crystal & space group & functional & remark & result & observed \\
\hline
Mo3S4Se2 & Cm & MACE-MPA-0+D3(BJ) (machine-learned potential) & - & G_VRH 48.07 GPa; E_Hill 120.4 GPa; Poisson's ratio (Voigt–Reuss–Hill average) 0.253 & - \\
InGa2Al3P6 & Cm & GFN1-xTB (tight binding) & - & G_VRH 35.70 GPa; E_Hill 91.62 GPa; maximum zone-centre vibrational frequency of the computational cell 383.9 cm-1; mixing enthalpy with respect to R3m GaAlP₂ and R3m InAlP₂ -38.84 meV atom⁻¹; Poisson's ratio (Voigt–Reuss–Hill average) 0.283; empirical-model Hv 5.390 GPa & - \\
As2 Ga1 In3 P2 & Fmm2 & SevenNet-0 (machine-learned potential) & - & G_VRH 23.13 GPa; E_Hill 60.60 GPa; mixing enthalpy with respect to P4̄m2 In₂PAs and P4̄m2 Ga₂PAs 8.444 meV atom⁻¹; Poisson's ratio (Voigt–Reuss–Hill average) 0.310; empirical-model Hv 3.492 GPa; v_L (polycrystal) 4.123 km/s & - \\
Ba1 O6 Sn1 Sr1 Ti1 & Pmmm & rigid-ion Morse (force field) & - & G_VRH 90.89 GPa; E_Hill 229.2 GPa; maximum zone-centre vibrational frequency of the computational cell 751.4 cm-1; Poisson's ratio (Voigt–Reuss–Hill average) 0.261; v_L (polycrystal) 6.738 km/s; polycrystalline transverse sound velocity 3.833 km/s & - \\
C2 Nb1 Ta1 & P6̄m2 & SevenNet-l3i5 (machine-learned potential) & - & G_VRH 139.6 GPa; E_Hill 361.9 GPa; stiffness matrix element C11 454.4 GPa; stiffness matrix element C12 193.6 GPa; stiffness matrix element C13 165.6 GPa; stiffness matrix element C33 756.6 GPa & - \\
Ge2 Mg3 N8 Sn2 Zn1 & P1 & PET-OMat-S (machine-learned potential) & - & G_VRH 73.99 GPa; E_Hill 186.9 GPa; maximum zone-centre vibrational frequency of the computational cell 686.9 cm-1; mixing enthalpy with respect to Pc Zn₂SnGeN₄ and Pc Mg₂SnGeN₄ -3.424 meV atom⁻¹; Poisson's ratio (Voigt–Reuss–Hill average) 0.263; v_L (polycrystal) 6.777 km/s & - \\
InGa4As2P3 & P1 & PET-OMat-S+D3(BJ) (machine-learned potential) & - & G_VRH 40.01 GPa; E_Hill 101.1 GPa; maximum zone-centre vibrational frequency of the computational cell 366.8 cm-1; mixing enthalpy with respect to I4̄ InGa₄As₅ and I4̄ InGa₄P₅ 2.920 meV atom⁻¹; Poisson's ratio (Voigt–Reuss–Hill average) 0.264; empirical-model Hv 6.041 GPa & - \\
Br6 Cs1 K1 Pb2 & Amm2 & PET-MAD-S 1.6 (machine-learned potential) & - & G_VRH 6.56 GPa; E_Hill 17.67 GPa; maximum zone-centre vibrational frequency of the computational cell 155.3 cm-1 & - \\
InGaPAs & I212121 & r²SCAN & - & G_VRH 40.45 GPa; E_Hill 101.9 GPa; mixing enthalpy with respect to P4̄m2 In₂PAs and P4̄m2 Ga₂PAs 10.43 meV atom⁻¹; Poisson's ratio (Voigt–Reuss–Hill average) 0.259; empirical-model Hv 6.107 GPa; v_L (polycrystal) 4.988 km/s & - \\
Si2 Ti1 Zr1 & Pmn2₁ & PET-MAD-S 1.6 (machine-learned potential) & - & G_VRH 90.73 GPa; E_Hill 221.4 GPa & - \\
As3 B1 Ga1 In4 P3 & Cm & PET-MAD-S 1.6 (machine-learned potential) & - & G_VRH 36.82 GPa; E_Hill 93.75 GPa; maximum zone-centre vibrational frequency of the computational cell 636.2 cm-1; mixing enthalpy with respect to Cm In₄Ga₂P₃As₃ and Cm In₄B₂P₃As₃ 5.347 meV atom⁻¹; Poisson's ratio (Voigt–Reuss–Hill average) 0.273; empirical-model Hv 5.560 GPa & - \\
rock-salt ZrC & Fm-3m & MACE-MPA-0 (machine-learned potential) & - & G_VRH 187.9 GPa; E_Hill 459.7 GPa; stiffness matrix element C11 528.3 GPa; stiffness matrix element C12 151.6 GPa; stiffness matrix element C44 187.5 GPa & shear modulus 178 GPa (B1, 300 K), Young's modulus 410 GPa (cubic), C11 472 GPa (single crystal, 298 K, carbon-deficient, ZrC0.89 to ZrC0.94), C12 98.7 GPa (rock salt, single crystal), C44 160 GPa (roughly, at room temperature, from phonon dispersion curves) \\
LuScSbBi & R3m & PET-OMAD-S (machine-learned potential) & - & G_VRH 22.38 GPa; E_Hill 59.20 GPa; stiffness matrix element C11 79.21 GPa; stiffness matrix element C12 35.48 GPa; stiffness matrix element C13 49.01 GPa; stiffness matrix element C33 77.76 GPa & - \\
TiRuRhAl & P4mm & r²SCAN & doubtful: differences from other cells or methods may come from unequal k-meshes, smearings or other settings & G_VRH 112.6 GPa; E_Hill 288.6 GPa; stiffness matrix element C11 360.3 GPa; stiffness matrix element C12 172.9 GPa; stiffness matrix element C13 125.9 GPa; stiffness matrix element C33 411.9 GPa & - \\
Ag1 Au1 Pt3 & P1̄ & PET-OMat-S (machine-learned potential) & - & G_VRH 39.49 GPa; E_Hill 110.2 GPa; maximum zone-centre vibrational frequency of the computational cell 183.3 cm-1; mixing enthalpy with respect to C2/m Au₄Ag and C2/m Pt₄Ag 25.79 meV atom⁻¹ & - \\
Hg1 Mg1 Se1 Te1 & R3m & SevenNet-0 (machine-learned potential) & - & G_VRH 10.75 GPa; E_Hill 29.44 GPa; stiffness matrix element C11 54.85 GPa; stiffness matrix element C12 30.74 GPa; stiffness matrix element C13 28.02 GPa; stiffness matrix element C33 55.66 GPa & - \\
Ge1 O12 Si4 Sn1 & C2 & rigid-ion Morse (force field) & - & G_VRH 23.41 GPa; E_Hill 55.67 GPa; maximum zone-centre vibrational frequency of the computational cell 1039 cm-1; mixing enthalpy with respect to C2 GeSi₂O₆ and C2 SnSi₂O₆ 6.655 meV atom⁻¹; Poisson's ratio (Voigt–Reuss–Hill average) 0.189; v_L (polycrystal) 4.366 km/s & - \\
Au1 Co1 Ge2 Ti2 & Pmn2₁ & MACE-MPA-0 (machine-learned potential) & - & G_VRH 62.15 GPa; E_Hill 165.1 GPa; Poisson's ratio (Voigt–Reuss–Hill average) 0.328; v_L (polycrystal) 5.213 km/s; polycrystalline transverse sound velocity 2.635 km/s; Debye temperature (elastic) 353.8 K & - \\
C1 Ge2 Si2 Sn1 & P3m1 & GGA-PBEsol & doubtful & G_VRH 59.26 GPa; E_Hill 146.0 GPa; stiffness matrix element C11 178.4 GPa; stiffness matrix element C12 50.12 GPa; stiffness matrix element C13 38.82 GPa; stiffness matrix element C33 204.1 GPa & - \\
Ge1 Si7 & P4̄3m & GGA-PBE & - & G_VRH 60.32 GPa; E_Hill 146.4 GPa; enthalpy of mixing ΔH_mix with respect to pure Fd3̄m silicon and Fd3̄m germanium 9.554 meV atom⁻¹; Poisson's ratio (Voigt–Reuss–Hill average) 0.214; empirical-model Hv 9.108 GPa; v_L (polycrystal) 7.869 km/s & - \\
Ge1 O2 Sn1 & P4mm & DFT-LDA & - & G_VRH 32.30 GPa; E_Hill 81.12 GPa; Poisson's ratio (Voigt–Reuss–Hill average) 0.256 & - \\
Cu1 Os1 Zr2 & P4/mmm & MACE-MPA-0 (machine-learned potential) & - & G_VRH 52.42 GPa; E_Hill 141.3 GPa; stiffness matrix element C11 222.7 GPa; stiffness matrix element C12 120.8 GPa; stiffness matrix element C13 125.6 GPa; stiffness matrix element C33 206.8 GPa & - \\
Al1 In1 Te2 & P6̄m2 & MACE-MPA-0+D3(BJ) (machine-learned potential) & - & G_VRH 12.70 GPa; E_Hill 32.48 GPa; stiffness matrix element C11 58.56 GPa; stiffness matrix element C12 23.14 GPa; stiffness matrix element C13 12.95 GPa; stiffness matrix element C33 26.52 GPa & - \\
Al5InSbAs4P & Cm & SevenNet-0 (machine-learned potential) & - & G_VRH 26.53 GPa; E_Hill 69.75 GPa; maximum zone-centre vibrational frequency of the computational cell 350.3 cm-1; mixing enthalpy with respect to Cm In₆SbAs₄P and Cm Al₆SbAs₄P 2.265 meV atom⁻¹; Poisson's ratio (Voigt–Reuss–Hill average) 0.315; empirical-model Hv 4.006 GPa & - \\
Pt2 S1 Te1 & P2₁/m & PET-OMAD-S (machine-learned potential) & - & G_VRH 27.59 GPa; E_Hill 73.61 GPa & - \\
Ge1 S1 Sb2 Te3 & R3m & DFT-LDA & - & G_VRH 27.63 GPa; E_Hill 68.94 GPa; stiffness matrix element C11 90.03 GPa; stiffness matrix element C12 30.35 GPa; stiffness matrix element C13 30.84 GPa; stiffness matrix element C33 56.04 GPa & - \\
Ag2 Cd1 Sc3 Sn3 & Amm2 & SevenNet-0 (machine-learned potential) & - & G_VRH 13.79 GPa; E_Hill 38.94 GPa; maximum zone-centre vibrational frequency of the computational cell 182.0 cm-1; mixing enthalpy with respect to P6̄2m ScAgSn and P6̄2m ScCdSn -11.27 meV atom⁻¹ & - \\
Al2 As1 Ga2 Sb3 & Fmm2 & PET-OMAD-S (machine-learned potential) & - & G_VRH 30.28 GPa; E_Hill 76.56 GPa; maximum zone-centre vibrational frequency of the computational cell 333.4 cm-1; mixing enthalpy with respect to P4̄m2 GaAlSb₂ and P4̄m2 GaAlAs₂ 9.928 meV atom⁻¹ & - \\
S2 Se1 Te1 Zn4 & Pm & Stillinger-Weber (force field) & - & G_VRH 35.67 GPa; E_Hill 93.98 GPa; maximum zone-centre vibrational frequency of the computational cell 430.8 cm-1; mixing enthalpy with respect to Amm2 Zn₄S₃Se and Amm2 Zn₄Te₃Se 38.95 meV atom⁻¹; Poisson's ratio (Voigt–Reuss–Hill average) 0.317; v_L (polycrystal) 5.257 km/s & - \\
bct Si & I4/mmm & GGA-PBEsol & - & G_VRH 46.78 GPa; E_Hill 118.2 GPa; stiffness matrix element C11 140.1 GPa; stiffness matrix element C12 56.67 GPa; stiffness matrix element C13 42.66 GPa; stiffness matrix element C33 184.9 GPa & Si (Fd-3m): shear modulus 66.6 GPa (isotropic aggregate from single-crystal elastic data); Si (diamond cubic, Fd-3m): Young's modulus 179 GPa (298 K) \\
Ge2 Pd3 Si1 W3 & P6̄ & PET-OMat-S (machine-learned potential) & - & G_VRH 71.94 GPa; E_Hill 191.8 GPa; maximum zone-centre vibrational frequency of the computational cell 376.9 cm-1 & - \\
Sb1 Sn5 & Cm & MACE-MPA-0 (machine-learned potential) & - & G_VRH 13.30 GPa; E_Hill 36.45 GPa & - \\